Crystal, Space group, System, Theory, Remark, Result, expt.
CdPbO2, P21/m, "(010) surface plane, 8.0 Å film", HSE06@PBE, -, ionisation energy 6.02 eV, -
Ru3Ni, Pmmm, "(110) surface, 8.6 Å film", PET-OMat-S (machine-learned potential), -, surface energy σ 2.25 J m⁻², -
Fe2PtPd, Pmmm, -, EAM (force field), -, lowest zone-centre optic mode frequency (negative when imaginary) 81.75 cm^-1, -
In2S2Se, C2, "(100) surface plane, 14.8 Å film", rVV10, -, EA 5.59 eV, -
La2Mn3AuSi4, C222, "Zn substituting for Mn (site 3 of 3), 1 in 9", DFT (LDA), -, cell length a 5.719 Å; b-axis lattice constant 5.740 Å; cell length c 10.22 Å; mean distance between the dopant and its 4 nearest neighbours 2.431 Å; change in cell volume per atom 0.243 %, -
hexagonal hafnium diboride, -, -, DFT-r2SCAN, -, K0 262 GPa, "bulk modulus 210 GPa (298 K, derived from measured Young's and shear moduli; common value for TiB2, ZrB2 and HfB2)"
MoCrC2, P-3m1, "(10-10) surface plane, 4.9 Å film", DFT-PBEsol, doubtful, average distance from each atom to its closest neighbor 1.988 Å; geometric slab thickness excluding atomic radii 3.534 Å; smallest interatomic separation 1.942 Å, -
cubic zinc sulfide, -, "(110) surface plane, 5.7 Å film", PBE0@PBE, -, EA 3.05 eV, "electron affinity 3.8 eV ((110) face, photoemission ionisation energy minus band gap)"
Co3Ni2, C2/m, "(001) surface plane, 11.6 Å film", WC, -, average DOS within approximately ±0.2 eV of the Fermi level 1.182 states/eV per atom; electron spin polarization in an energy window around EF -71.63 %; largest local spin magnetic moment μ_spin 1.789 Bohr magnetons, -
HZO, Pc, "(010) surface plane, 10.5 Å film", DFT-PBEsol, -, ionisation energy 7.24 eV, -
PbSiGe2, Cm, "(010) surface plane, 10.5 Å film", DFT-PBE, -, ionisation energy 4.55 eV, -
InAlSb2, R3m, "(11-20) surface, 4.5 Å film", DFT-PBE, -, surface energy σ 0.35 J m⁻², -